Calculated properties

| Crystal | Symmetry | Case | Method | Remark | Result | observed |
|---|---|---|---|---|---|---|
| ordered Nb2W0.5Mo0.5 | P-3m1 | - | PBEsol | - | bulk modulus B 218 GPa | - |
| Mg2Hg4Se3S3 | P1 | - | PBEsol | without LO-TO splitting | ω_max(Γ) 347 1/cm | - |
| SrAgBi | I4_1md | - | PET-OMat-S (machine-learned potential) | - | average volume per atom 32.4 Å3/atom | SrAgBi (P63/mmc): volume 29.10 Å³/atom (diffraction) |
| Cs2ZnSi | Cmcm | - | HISS | - | conduction-band effective mass 0.47 mₑ | - |
| FeCd3Se4 | P-42m | - | PBEsol | - | calculated bandgap energy 0.00 eV | - |
| K4H3F | I4/mmm | - | SevenNet-0 (machine-learned potential) | - | lowest optical-branch frequency at the BZ center (negative for an imaginary mode) 82.93 1/cm | - |
| InGa2AlO6 | R-3 | biaxially strained by +1.5% in the (0001) plane | MACE-MPA-0 (machine-learned potential) | - | energy difference ΔE with respect to the unstrained lattice 6.686 meV atom⁻¹; mean in-plane stress (negative in compression) 6.448 GPa | - |
| CrWPt8Pd2 | Fmmm | - | BLYP | - | average DOS within approximately ±0.4 eV of the Fermi level 1.085 states/eV per atom; spin polarization near the Fermi level 13.15 %; largest single-site spin moment (m_max) 2.191 Bohr magnetons | - |